r2SCAN+rVV10 predicts that triclinic C₂₆H₃₂N₂O₈ (space group P1̄) has a volume of 8.4 Å³/atom.
r²SCAN predicts that cubic V₆PtIn (space group Pm3̄) has a volume of 14.6 Å³/atom.
r2SCAN+rVV10 predicts that AgGaCl4 (space group P-42c) has a volume of 27.5 Å³/atom.
r²SCAN predicts that hexagonal Ba₃YTc₂O₉ (space group P6₃/mmc) has a volume of 14.6 Å³/atom.
r²SCAN gives tetragonal Pd₉InSb₂ (space group P4/mmm) a volume of 16.1 Å³/atom.
r²SCAN gives WFe3Pd12 (space group P4/mmm) a volume of 14.6 Å³/atom.
r²SCAN predicts that hexagonal Sc₄C₂SeS (space group P6̄m2) has a volume of 15.9 Å³/atom.
r²SCAN gives tetragonal BaGdB₁₂ (space group P4/mmm) a volume of 10.4 Å³/atom.
r²SCAN gives LaIr2Ga5 (space group Immm) a volume of 18.5 Å³/atom.
r²SCAN gives Tl2Ti(IO3)6 (space group R-3) a volume of 16.1 Å³/atom. In experiments on Tl2Ti(IO3)6 (R-3), the volume is 15.88 Å³/atom (296 K, diffraction).
r²SCAN predicts that monoclinic V₆SiC₃ (space group P2₁/m) has a volume of 10.8 Å³/atom.
r²SCAN gives trigonal KLiRuF₆ (space group P312) a volume of 15.2 Å³/atom.
r²SCAN gives MnFeZn4 (space group P4/mmm) a volume of 13.6 Å³/atom.
r²SCAN predicts that tetragonal TiPt₈ (space group I4/mmm) has a volume of 15.2 Å³/atom. When it is measured, the volume is 14.96 Å³/atom (diffraction).
r²SCAN predicts that orthorhombic MoFe₂Ge₃ (space group Pmc2₁) has a volume of 14.6 Å³/atom.
r2SCAN+U gives triclinic Cs₂CoPd₃F₁₂ (space group P1̄) a volume of 16.9 Å³/atom.